Simulation summary

[MS2] rhombohedral NiPt (R-3m): N(E) within ~0.2 eV of E_F = 0.450 states/eV per atom, Fermi-surface average of v_F = 6.690 10⁵ m/s, near-E_F spin polarization = -18.66 %, largest on-site spin moment = 1.030 μ_B; vs observed: Ni0.5Pt0.5 (alloy, Fm-3m): ordered moment 0.28 μB (for Ni, magnetic diffuse neutron scattering)
[r²SCAN+D3(BJ)] trigonal NbSnS4 (P-3m1): N(E) within ~0.2 eV of E_F = 0.372 states/eV per atom
[r²SCAN] trigonal In2GaTe3 (P-3m1) (remark: doubtful): N(E) within ~0.2 eV of E_F = 0.382 states/eV per atom
[LDA (VWN)] WBiI (P-6m2): N(E) within ~0.2 eV of E_F = 0.959 states/eV per atom
[rSCAN] trigonal strontium disilicide (P-3m1), on the lattice of CaSi2: N(E) within ~0.2 eV of E_F = 0.197 states/eV per atom, Fermi-surface average of v_F = 6.527 10⁵ m/s
[GGA-PBEsol] orthorhombic KBiRu2O6 (Imm2): N(E) within ~0.2 eV of E_F = 0.598 states/eV per atom, near-E_F spin polarization = -17.49 %, largest on-site spin moment = 0.956 μ_B
[GGA-PBE] TaMnGe4 (C2/m), +2.4% uniaxial strain along [010]: N(E) within ~0.2 eV of E_F = 0.393 states/eV per atom, near-E_F spin polarization = 9.74 %, largest on-site spin moment = 1.609 μ_B
[DFT-LDA] L10 NiFe (P4/mmm): N(E) within ~0.2 eV of E_F = 0.699 states/eV per atom, Fermi-surface average of v_F = 4.093 10⁵ m/s, near-E_F spin polarization = -33.48 %, largest on-site spin moment = 2.555 μ_B; vs observed: Fe0.5Ni0.5 (alloy, Fm-3m): ordered moment 2.54 μB (single crystal, for Fe, 300 K, disordered, neutron scattering)